Calculated properties

## tetra-auricupride (CuAu)
PET-OMat-S (machine-learned potential) results
remark: without LO-TO splitting
highest-frequency Γ mode without LO–TO splitting: 188 cm⁻¹

## rhombohedral Zn3Cd4S5Te2 (R3m, no. 160)
r2SCAN meta-GGA results
a: 4.119 Å
length of lattice vector c: 72.32 Å
theoretical density: 4.976 g/cm3
average nearest-neighbour interatomic distance: 2.483 Å
shortest Cd nearest-neighbour distance: 2.507 Å
first-shell Cd bond distance (max.): 2.803 Å

## CaMgO2 (P4/nmm)
HSE06 hybrid DFT results
theoretical density: 3.152 g/cm3
average nearest-neighbour interatomic distance: 2.032 Å
a: 3.739 Å
length of lattice vector c: 7.263 Å
mean distance d_avg of the 14 nearest atoms from the Ca site: 2.933 Å

## hexagonal tungsten monocarbide, under uniaxial strain of +2.4% in the [0001] direction
HSE06 hybrid DFT results
average volume per atom: 10 Å3/atom
experiment: unstrained WC (P-6m2): volume 10.38 Å³/atom (diffraction)

## hexagonal SnPtMg2 (P63/mmc, no. 194)
HSE06 hybrid DFT results
calculated band gap Eg: 0.0 eV

## orthorhombic nickel monogermanide, under uniaxial strain of +1% in the [001] direction
r2SCAN meta-GGA results
remark: without LO-TO splitting
highest-frequency Γ mode without LO–TO splitting: 278 cm⁻¹

## zinc-blende GaAs (F-43m), +3% uniaxial strain along [001]
r2SCAN meta-GGA results
E(ε) − E(0): 5.579 meV/atom
applied uniaxial stress (σ > 0 for tension): 2.718 GPa

## tetragonal CdCu2SiS4 (I-42m, no. 121)
PET-OMAD-S (machine-learned potential) results
enthalpy of formation: -0.6 eV per atom

## IrRh (P-6m2)
PET-OMAD-S (machine-learned potential) results
compression modulus: 332 GPa

## hexagonal Al3CoSc3Ge2 (P-62m, no. 189), +1.5% (10-10) biaxial strain
SevenNet-l3i5 (machine-learned potential) results
lowest ω_opt(Γ) (< 0 if imaginary): 116.7 cm⁻¹

## tetragonal Be4MgSSe4 (I-4m2, no. 119)
EV93 results
CBM effective mass: 0.43 mₑ

## monoclinic TlCaSbI4Br2 (C2, no. 5)
DFT (PBEsol) results
enthalpy of formation: -1.1 eV per atom